compound	space group	theory	remark	average volume per atom [A^3/atom]	observed
O5 Sr1 Zn4	C2/m	rigid-ion Morse (force field)	-	11.0	-
ZrBi	P213	PET-OMAD-S (machine-learned potential)	-	23.8	ZrBi (Cmcm): volume 24.80 Å³/atom (293 K, diffraction)
Al1 Hf4 In1 Pt4 Sb2	I-4	PET-OMat-S (machine-learned potential)	-	21.2	-
Al1 As3 In2	Cmc21	HSE06	-	26.4	-
Fe3 P1 W2	P63/mmc	r2SCAN	-	12.5	-
Cu3 Fe2 Ni3 Pt2	Pm	EAM (force field)	-	12.0	-
alpha-UO3	P-3m1	MACE-MPA-0+D3(BJ) (machine-learned potential)	-	13.1	UO3 (Pm-3m): volume 18.06 Å³/atom (diffraction)
Ge4 Hf2 Ta4 Ti1 V1	Amm2	PBEsol	-	17.1	-
tetragonal lead titanate	-	PET-MAD-S 1.6+D3(BJ) (machine-learned potential)	-	12.6	volume 12.63 Å³/atom (diffraction)
Ta4 Ti4 W3	C2/m	EAM (force field)	-	17.3	-
Au2CuIn	I4/mmm	PET-OMAD-S (machine-learned potential)	-	16.6	-
ScNb2Si2	P4/mbm	r2SCAN	-	16.4	-
Cu2 Pd3 Sb1	P2/m	PBEsol	-	14.5	-
RhCu5	C2/m	PET-OMat-S (machine-learned potential)	-	12.3	-
Be4 Ge1 Li8 Sn3	P-43m	TM	doubtful: the cell isn't fully relaxed	13.6	-
zinc-blende CdSe	F-43m	bond-order (force field)	-	27.6	CdSe (P63mc): volume 28.05 Å³/atom (diffraction)
Ga2 Pd1 Sc3	P4/mmm	PET-MAD-S 1.6 (machine-learned potential)	-	18.4	-
Be2 Hg9 Mg1 S6 Te6	Cm	PBEsol	-	27.4	-
Pd4Ag2Hg	Immm	r2SCAN+SOC	-	16.2	-
Co2 Ni5 Pd4	C2/m	MACE-MPA-0 (machine-learned potential)	-	12.7	-
Al3 Rh1	P63/mmc	PET-MAD-S 1.6 (machine-learned potential)	-	15.2	-
alpha-ferric oxide	R-3c	r2SCAN	-	10.3	volume 10.04 Å³/atom (diffraction)
Nb1 Ta2 Te4	Pm	PET-OMat-S (machine-learned potential)	-	26.5	-
Hf1 Pt1 S3 Se1	Pm	PET-OMAD-S+D3(BJ) (machine-learned potential)	doubtful: it relaxed to a cell whose proportions differ from the given one's by over 8%	19.0	-